formula, symmetry, case, theory, remark, result, experimental value
CdZnS2, P-4m2, in the unit cell of CdZnSe2, DFT (PBE), doubtful, static dielectric constant 14, -
ScInN2, P4/mmm, -, DFT-LDA, -, bulk modulus 208 GPa, -
Au3Ag3Sn2, Pmm2, -, DFT-LDA, -, calculated band gap 0.0 eV, -
Sr3HfTi2O9, P4/mmm, (100) in-plane biaxial strain of +0.5%, DFT (r2SCAN), -, "hole mass (harmonic mean over directions) 1.286 m_e; energy relative to the unstrained cell 0.665 meV/atom; mean in-plane stress, positive in tension 1.973 GPa", -
Ni3Au3Sn2, Pm, "(001)-plane biaxial strain: +1%, cell clamped out of plane", DFT (PBE), "doubtful: the average over energy may be far from the value at the Fermi level itself, and can even change the other way", density of states within about 0.2 eV of the Fermi level 0.600 states/eV per atom, -
Co3InSnS2, R-3m, -, hybrid DFT (HSE06), "doubtful: the step to a band edge, which was taken from another method's bands, may not hold here", calculated smallest direct gap 1.007 eV, -
PtSn3P2, P1, -, DFT (r2SCAN), -, density of states within about 0.4 eV of the Fermi level 0.128 states/eV per atom, -
cubic diamond (C), -, (111) in-plane biaxial strain of -1%, DFT (PBEsol), -, volume 6 Å³ per atom, "unstrained C (Fd-3m): volume 5.67 Å³/atom (293 K, diffraction)"
In3AlN4, Pm, "(100)-plane biaxial strain: +1.5%, cell clamped out of plane", PET-OMat-S (machine-learned potential), -, "energy relative to the unstrained cell 6.285 meV/atom; mean in-plane stress, positive in tension 4.471 GPa", -
CdHgS2, P3m1, "under uniaxial strain of +2% in the [0001] direction, other dimensions fixed", HSE06@PBE, -, calculated band gap 1.1 eV, -
Ti3ZrO8, Pm, -, DFT (PBE), -, volume 18 Å³ per atom, -
Ba2SrPbHf4O12, I4/mmm, -0.8% uniaxial strain along [100], DFT (PBE), -, "energy relative to the unstrained cell 0.707 meV/atom; uniaxial stress, positive in tension -1.855 GPa", -
TiMoC, P3m1, -, revPBE, -, density of states within about 0.2 eV of the Fermi level 0.610 states/eV per atom; mean Fermi velocity 2.001 10⁵ m/s, -
ZrTi2CrC4, C2/m, -, PET-OMat-S (machine-learned potential), -, volume 11 Å³ per atom, -
VSn2S6, P-3m1, under an applied pressure of 3 GPa, rev-vdW-DF2, -, lattice constant a 3.532 Å; lattice constant c 16.38 Å; density 4.512 g/cm³; mean distance to the nearest neighbour 2.502 Å; shortest distance from Sn to its first shell of neighbours 2.545 Å; longest distance from Sn to its first shell of neighbours 2.546 Å, -
In3Ga3Al2As8, P3m1, (0001) in-plane biaxial strain of -2.4%, PET-OMat-S (machine-learned potential), -, volume 25 Å³ per atom, -